Simulation summary

According to r2SCAN meta-GGA, AsCdGePPb (No. 1) has a unit-cell edge length a of 3.921 Å, a lattice constant b of 5.232 Å, a c-axis length of 6.543 Å, a density of 6.606 g/cm³, a mean NN distance of 2.536 Å and a Pb–neighbour distance averaged over the 4 closest atoms of 2.869 Å.
According to PET-MAD-S 1.6 (machine-learned potential), F6InLa (No. 225) ((001) in-plane biaxial strain of -1%) has a lowest ω_opt(Γ) (< 0 if imaginary) of -70.77 cm^-1.
At the rVV10 level, Pt3Se4Te2 (No. 164) shows a mean atomic volume of 23.5 Å3/atom.
At the PBEsol+SOC level, rhombohedral Sb (No. 166) ((11-20) in-plane biaxial strain of -0.5%) shows an E(ε) − E(0) of 0.408 meV per atom and a ⟨σ_∥⟩ (tension positive) of -0.443 GPa.
At the DFT (PBEsol) level, Cs4PbSb4Sn3 (No. 156) ((10-10) in-plane biaxial strain of -0.8%) shows a mean atomic volume of 39.9 Å3/atom.
According to HSE06 hybrid DFT, BrC2LiN2 (No. 12) has a computed energy band gap of 6.52 eV.
According to DD-r²SCANH, InO8ScW2 (No. 164) (remark: doubtful: the result may owe much to the strain of another method's geometry) has a computed minimum direct band gap of 6.076 eV.
According to SevenNet-l3i5 (machine-learned potential), C3HfV2 (No. 164) has a mean atomic volume of 10.1 Å3/atom.
At the HSE12s level, Ag2CuSn (No. 44) shows a DOS within ~0.2 eV of E_F of 0.194 states/eV per atom and an average v_F of 11.48 10⁵ m/s.
At the DFT-LDA level, P2Sb2SiSnZn2 (No. 1) shows a mean atomic volume of 23.7 Å3/atom.
According to HSE06 hybrid DFT, rhombohedral BiFeO3 ((0001) in-plane biaxial strain of -1%) has a unit-cell edge length a of 5.522 Å, a c-axis length of 14.05 Å, a density of 8.402 g/cm³, a mean NN distance of 1.999 Å, a longest O bond length in the first coordination shell of 2.516 Å and a (0001) out-of-plane strain of 0.489 %. Experimentally, unstrained BiFeO3 (rhombohedrally distorted perovskite, R3c) has a = 5.571, c = 13.868 Å (single crystal, 300 K, hexagonal setting, single-crystal X-ray diffraction). Experimentally, unstrained BiFeO3 (perovskite, R3c) has a density of 8.331 g/cm³ (from unit-cell volume).
At the r2SCAN meta-GGA level, InNi2Y (No. 194) shows a 300 K lattice-scattering resistivity in the basal plane of 19.61 μΩ-cm, a c-axis electron-phonon resistivity at 300 K of 32.72 μΩ-cm, an electron-phonon coupling constant λ of 0.400 and an electron mean free path (EMFP) at 300 K of 5.344 nm.